1. ordered Si2.5Ge0.5C2 (No. 160), under 5 GPa pressure: GGA-PBE (remark: doubtful: the cell's symmetry or starting geometry may have kept it from a lower structure) volume 12.2 Å3/atom
2. In2GaP3 (No. 156): GFN1-xTB (tight binding) volume 24.9 Å3/atom
3. orthorhombic barium titanium oxide, biaxial ε∥ = -0.8%, (001) plane: GGA-PBEsol volume 12.5 Å3/atom [experiment: unstrained BaTiO3 (Amm2): volume = 12.87 Å³/atom (diffraction)]
4. Th2N2BrCl (No. 11), biaxial ε∥ = -1.5%, (001) plane: GGA-PBEsol volume 19.3 Å3/atom
5. ordered Ge0.1Si0.9 (No. 82): GFN1-xTB (tight binding) volume 22.2 Å3/atom
6. NbPBr (No. 187), biaxial ε∥ = -0.5%, (0001) plane: PBE+D3(BJ) volume 19.5 Å3/atom
7. ordered PbS0.5Se0.5 (No. 166), under 1 GPa pressure: GGA-PBEsol volume 26.5 Å3/atom
8. PtS2 (P-3m1), +3% uniaxial strain along [1-100]: GFN1-xTB (tight binding) volume 16.9 Å3/atom [experiment: unstrained PtS2 (P-3m1): volume = 18.26 Å³/atom (diffraction)]
9. ordered Mg0.25Zn0.75O (No. 6): SevenNet-0+D3(BJ) (machine-learned potential) volume 12.1 Å3/atom
10. TaNbSe5 (No. 8), +1.5% [001] uniaxial strain: GGA-PBE volume 32.3 Å3/atom
11. C16 Zr2Ni: SevenNet-0 (machine-learned potential) volume 18.6 Å3/atom [experiment: volume = 18.32 Å³/atom (diffraction)]
12. ordered InP0.6As0.4 (No. 119): SevenNet-0 (machine-learned potential) volume 27.5 Å3/atom
13. Pb3Se2Te (No. 12), biaxial ε∥ = -1%, (001) plane: PET-OMat-S (machine-learned potential) volume 31.5 Å3/atom
14. RuAu4 (No. 166), biaxial ε∥ = -0.75%, (0001) plane: SevenNet-0 (machine-learned potential) volume 17.0 Å3/atom
15. MgBa2TeO6 (Fm-3m): GGA-PBEsol volume 13.3 Å3/atom
16. ordered PbS0.5Te0.5 (No. 160): SevenNet-l3i5 (machine-learned potential) volume 41.1 Å3/atom
17. MgZnGeO4 (Imma), +2% uniaxial strain along [100]: rigid-ion Morse (force field) volume 10.4 Å3/atom
18. 2H-tin(IV) sulfide (No. 164): PET-OMAD-S+D3(BJ) (machine-learned potential) volume 21.0 Å3/atom
19. B1 lithium chloride, under 1.5 GPa pressure: revPBE+D3(BJ) volume 15.1 Å3/atom [experiment: LiCl (Fm-3m) at ambient pressure: volume = 17.00 Å³/atom (diffraction)]
20. SnGe2SiO8 (Cmmm), -0.5% uniaxial strain along [100]: GGA-PBEsol volume 9.6 Å3/atom
21. Ti2NbVN4 (No. 12), biaxial ε∥ = +0.8%, (100) plane: r2SCAN meta-GGA volume 9.8 Å3/atom
22. ordered W0.75Mo0.25O3 (No. 25), +1.5% [001] uniaxial strain: GGA-PBEsol volume 14.1 Å3/atom
23. BiScAl2O6 (I-42m): MACE-MPA-0 (machine-learned potential) volume 10.4 Å3/atom
24. RbHgF3 (No. 221), biaxial ε∥ = +2%, (001) plane: CHGNet 0.3.0 (machine-learned potential) volume 20.2 Å3/atom [experiment: unstrained RbHgF3 (Pm-3m): volume = 17.86 Å³/atom (diffraction)]
25. C11b Cr2Al: r2SCAN meta-GGA volume 12.3 Å3/atom
26. ordered Sn0.375Ge0.625 (No. 156): r2SCAN meta-GGA volume 27.4 Å3/atom
27. TiTaC2 (R-3m), +2% uniaxial strain along [0001]: PET-OMat-S (machine-learned potential) volume 10.9 Å3/atom
28. ordered Zr0.5Ti0.5O2 (No. 115), under 4 GPa pressure: PET-OMAD-S (machine-learned potential) volume 10.2 Å3/atom
29. Mg3Pd3As4 (No. 215), +0.8% [111] uniaxial strain: MACE-MPA-0 (machine-learned potential) volume 21.5 Å3/atom
30. rock-salt MgS (Fm-3m), +2% biaxial strain in the (001) plane: DFT-LDA volume 17.4 Å3/atom [experiment: unstrained MgS (Fm-3m): volume = 17.61 Å³/atom (diffraction)]
31. ZrMo3N4 (No. 164), under 12 GPa pressure: GGA-PBEsol volume 9.9 Å3/atom
32. Pb2ZrTiO6 (P4mm), +0.75% uniaxial strain along [100]: GGA-PBEsol volume 13.4 Å3/atom